Computed values

Mo3In (P4/mmm, no. 123)
functional: DFT-LDA
formation energy from the elements: 0.26 eV atom⁻¹

Hf3Zn2In (P4/mmm, no. 123)
functional: PET-OMat-S (machine-learned potential)
formation energy from the elements: -0.17 eV atom⁻¹

CaSc2SnO6 (R3, no. 146)
functional: SevenNet-0 (machine-learned potential)
formation energy from the elements: -2.91 eV atom⁻¹

Ta2HfSi2C5 (P3m1)
functional: HSE06 hybrid DFT
formation energy from the elements: -0.05 eV atom⁻¹

SrLa2Zn3 (P4/mmm)
functional: DFT (PBEsol)
formation energy from the elements: -0.23 eV atom⁻¹

Nb2MoO8 (P1, no. 1)
functional: DFT-LDA
formation energy from the elements: -2.74 eV atom⁻¹

InAl3P2Sb2 (P3m1, no. 156)
functional: DFT (PBEsol)
formation energy from the elements: -0.20 eV atom⁻¹

Li2GaScO4 (P2/m, no. 10)
functional: r2SCAN meta-GGA
formation energy from the elements: -2.66 eV atom⁻¹

Tl2CaGeS4 (I-42m, no. 121)
functional: SCAN+rVV10
formation energy from the elements: -0.94 eV atom⁻¹

Ta3RuV2N6 (P-6, no. 174)
functional: DFT (PBEsol)
formation energy from the elements: -0.83 eV atom⁻¹

MgCdO2 (Pmmn, no. 59)
functional: vdW-DF-C09
remark: doubtful: it includes the strain energy of another functional's geometry
formation energy from the elements: -2.06 eV atom⁻¹

CsRb3S2 (P-4m2, no. 115)
functional: HSE06 hybrid DFT
formation energy from the elements: -1.07 eV atom⁻¹

MgNi3B (Pm-3m)
functional: DFT-LDA
formation energy from the elements: -0.29 eV atom⁻¹

MgAgCuIn (F-43m, no. 216)
functional: DFT-LDA
formation energy from the elements: -0.12 eV atom⁻¹

TaRhCu2 (I-4m2)
functional: DFT (PBEsol)
formation energy from the elements: -0.19 eV atom⁻¹

Ca4P2IBr (P2/m, no. 10)
functional: PBEsol+SOC
formation energy from the elements: -1.57 eV atom⁻¹

LaMgPd2Zn (I-4m2)
functional: AM05
remark: doubtful: it includes the strain energy of another functional's geometry
formation energy from the elements: -0.57 eV atom⁻¹

B5N3As2 (Imm2, no. 44)
functional: DFT (PBEsol)
formation energy from the elements: -0.30 eV atom⁻¹

CdMg2STe2 (C222)
functional: SevenNet-l3i5 (machine-learned potential)
formation energy from the elements: -0.75 eV atom⁻¹

RbKAuP (P21/m, no. 11)
functional: PET-OMat-S (machine-learned potential)
formation energy from the elements: -0.49 eV atom⁻¹

TlBiO4 (Cmmm)
functional: r2SCAN meta-GGA
remark: doubtful: the cells may differ in a second way, such as a distortion that only some of them made, so their differences needn't come from the stated change
formation energy from the elements: -0.82 eV atom⁻¹

CsRbLi4AsP (Pmm2, no. 25)
functional: r2SCAN meta-GGA
formation energy from the elements: -0.68 eV atom⁻¹

InAl2SbAs2 (Cm, no. 8)
functional: revTPSS
remark: doubtful: it includes the strain energy of another functional's geometry
formation energy from the elements: -0.25 eV atom⁻¹

CSi5 (Imm2, no. 44)
functional: PET-OMAD-S (machine-learned potential)
formation energy from the elements: 0.10 eV atom⁻¹

LiZnPtSn (F-43m, no. 216)
functional: PET-OMAD-S (machine-learned potential)
formation energy from the elements: -0.54 eV atom⁻¹

Ba2PtCu (Amm2, no. 38)
functional: DFT (PBEsol)
formation energy from the elements: -0.38 eV atom⁻¹

KNa2TlCl4 (P2/m, no. 10)
functional: HSE06 hybrid DFT
formation energy from the elements: -1.74 eV atom⁻¹

TiNi2In (Fm-3m, no. 225)
functional: SOGGA
formation energy from the elements: -0.40 eV atom⁻¹
expt.: formation enthalpy -114 kJ/mol, or -0.295 eV per atom (by high-temperature direct reaction calorimetry)

LiAg2Ga3O6 (C2/m, no. 12)
functional: PBEsol+D3(BJ)
formation energy from the elements: -1.52 eV atom⁻¹

NaCd2InSe2S2 (Fmm2, no. 42)
functional: HSE06 hybrid DFT
formation energy from the elements: -0.84 eV atom⁻¹

KIrS2 (R3m, no. 160)
functional: SCAN
formation energy from the elements: -0.85 eV atom⁻¹

CGeSi4 (Cm, no. 8)
functional: HSE06 hybrid DFT
remark: doubtful: it includes the strain energy of another functional's geometry
formation energy from the elements: 0.21 eV atom⁻¹